According to GGA-PBEsol, rhombohedral Tl₃SbS₃ (R3m, #160) (under +4.5% shear between [0001] and [1-100]) has a hole conductivity effective mass (directional harmonic mean) of 0.325 m0, an E_strain of 1.435 meV/atom and a τ of 0.378 GPa. Measurements on unstrained Tl3SbS3 (R3m) find a hole mass of 0.88 m_e (heavy holes, 10 K, from exciton line shapes in wavelength-modulated reflection). At the rev-vdW-DF2 level, K2TaNbO6 (R3m) (-2.25% biaxial strain in the (0001) plane) (remark: doubtful) shows a hole conductivity effective mass (directional harmonic mean) of 1.512 m0. At the GLLB-SC level, wurtzite aluminum arsenide (at the lattice parameters of GaAs) shows a hole conductivity effective mass (directional harmonic mean) of 0.354 m0. According to mBJ, cubic HfZrPb₂O₆ (Fm-3m, #225) has a hole conductivity effective mass (directional harmonic mean) of 0.600 m0. At the GGA-PBEsol level, monoclinic GeSiN₂O (Cc, #9) (-2% uniaxial deformation along [010]) (remark: doubtful) shows a hole conductivity effective mass (directional harmonic mean) of 1.830 m0. According to GGA-PBE, trigonal ZnBeS₂ (P3m1, #156) has a hole conductivity effective mass (directional harmonic mean) of 0.563 m0, a Hill shear modulus of 43.03 GPa, an isotropic Young's modulus in the Voigt–Reuss–Hill (VRH) scheme of 109.1 GPa, an elastic stiffness c11 of 132.6 GPa and an elastic stiffness c12 of 51.07 GPa. At the GGA-PBE level, trigonal AlGa₂N₃ (P3m1, #156) (+1.5% uniaxial deformation along [11-20]) shows a hole conductivity effective mass (directional harmonic mean) of 0.497 m0. At the GGA-PBEsol level, rock-salt rubidium bromide (Fm-3m, #225) (-2% uniaxial deformation along [001]) shows a hole conductivity effective mass (directional harmonic mean) of 1.319 m0, an E_strain of 1.802 meV/atom and a longitudinal stress in uniaxial tension (+) or compression (−) of -0.747 GPa.